Computed values

HSE06@PBE gives TlPbI3 (Cmcm) a computed bandgap of 2.73 eV. Experiment gives TlPbI3 (Cmcm) a band gap of 2.3 eV (indirect).
r2SCAN+D3(BJ)-ATM gives ErSc (P-6m2, no. 187) a computed bandgap of 0.00 eV.
r2SCAN+D3(BJ) gives TaNbMo2S8 (Pm) (2 + 2 superlattice) a computed bandgap of 0.00 eV.
PBE0@PBE predicts that AgNbO3 (R-3c, no. 167) has a computed bandgap of 3.98 eV. In the lab, AgNbO3 (perovskite) shows a band gap of 2.7 eV (approximate value).
HSE06@PBE predicts that a 2D sheet of GaS has a computed bandgap of 3.29 eV.
PBE+D3 predicts that AlInO3 (P63/mmc, no. 194) has a computed bandgap of 2.34 eV.
DFT-r2SCAN gives In2PAs (P-4m2) a computed bandgap of 0.53 eV.
DFT-PBE gives AgNi2Sn (Pmm2) a computed bandgap of 0.00 eV.
PBE+D3(BJ) predicts that MoWS2Se2 (P-6m2) (1 + 1 superlattice) has a computed bandgap of 0.60 eV. Experiment gives MoWS2Se2 (alloy, P63/mmc) an optical gap of 1.74 eV (nanostructure, UV-Vis absorbance).
MS2 predicts that GeSi3Ta2Zr2 (Pm, no. 6) has a computed bandgap of 0.00 eV.
DFT-PBE gives CoMnNi2Pd2Pt2 (Pmmm, no. 47) ((2+2) SL) a computed bandgap of 0.00 eV.
DFT-r2SCAN gives CoNiPt2 (Pmmm, no. 47) a computed bandgap of 0.00 eV.